DFT results

## TaMoTe4, ultrathin sheet
DFT-HSE06 results
remark: doubtful: this k-mesh is coarse for a metal
E_vac − E_F: 5.21 eV

## SnPbGe2 (P-4m2)
rSCAN results
remark: doubtful: it includes the strain energy of another functional's geometry
ΔH_f: 0.15 eV/atom

## Cd6SSe3Te2 (P3m1)
DFT-r2SCAN results
atomic volume: 30.3 A^3/atom

## SnGeSi2O8 (P2/m), (001) biaxial strain, ε = +2.4%
DFT-PBE results
atomic volume: 9.8 A^3/atom

## γ-copper(I) bromide
GW (G0W0@PBE) results
theoretical E_g: 1.28 eV
lab value: band gap = 3.08 eV

## GeBi2Sb2Te7 (P3m1)
rev-vdW-DF2 results
remark: doubtful: the gap is so narrow that the bands may be inverted
electron effective mass m*: 0.11 m_0

## MgHg2PbS4 (P3m1)
DFT-PBEsol results
orientationally averaged effective hole mass (harmonic average): 0.242 m_0

## ZrTiSi2 (P21/m)
DFT-PBEsol results
lattice parameter along the a axis: 5.138 Å
length of lattice vector b: 3.694 Å
c lattice constant: 6.732 Å
theoretical density: 5.077 g/cc
nearest-neighbor distance averaged over all atoms: 2.528 Å
conventional unit cell angle β: 91.26 deg

## GaAl6Sb7 (I-4m2), (001) biaxial strain, ε = -0.5%
DFT-PBEsol results
lattice parameter along the a axis: 4.340 Å
c lattice constant: 43.24 Å
theoretical density: 4.420 g/cc
nearest-neighbor distance averaged over all atoms: 2.662 Å
minimum first-shell distance around Sb: 2.652 Å
longest Sb–neighbour distance in the first coordination sphere: 2.666 Å

## Hg4SnGeSe8 (C2), +1.2% uniaxial deformation along [010]
HSE06@PBE results
theoretical E_g: 0.99 eV

## calcium selenate (F-43m)
revTPSS results
remark: doubtful
orientationally averaged effective hole mass (harmonic average): 1.797 m_0

## niobium gallium carbide MAX phase (P63/mmc)
AM05 results
average DOS within approximately ±0.2 eV of the Fermi level: 0.420 states/eV per atom

## Ge3Sn (C2/m)
DFT-PBE results
average DOS within approximately ±0.2 eV of the Fermi level: 0.052 states/eV per atom

## α-silver(II) fluoride (Pbca)
PBE+D3(BJ) results
lattice parameter along the a axis: 5.257 Å
length of lattice vector b: 5.679 Å
c lattice constant: 5.806 Å
theoretical density: 5.589 g/cc
nearest-neighbor distance averaged over all atoms: 2.102 Å
closest interatomic contact involving silver: 2.102 Å
lab value: a = 5.073, b = 5.529, c = 5.813 Å (diffraction, on the paper's own axes), density = 5.942 g/cm³ (orthorhombic)

## face-centered cubic platinum
DFT-r2SCAN results
average DOS within approximately ±0.2 eV of the Fermi level: 1.754 states/eV per atom
mean Fermi velocity ⟨v_F⟩: 4.269 10⁵ m/s
melting point: 1533 K
lab value: melting point = 2042 K (fcc)

## CsO3Cl (R3m)
DFT-PBEsol results
atomic volume: 19.5 A^3/atom
lab value: volume = 19.67 Å³/atom (298 K, diffraction)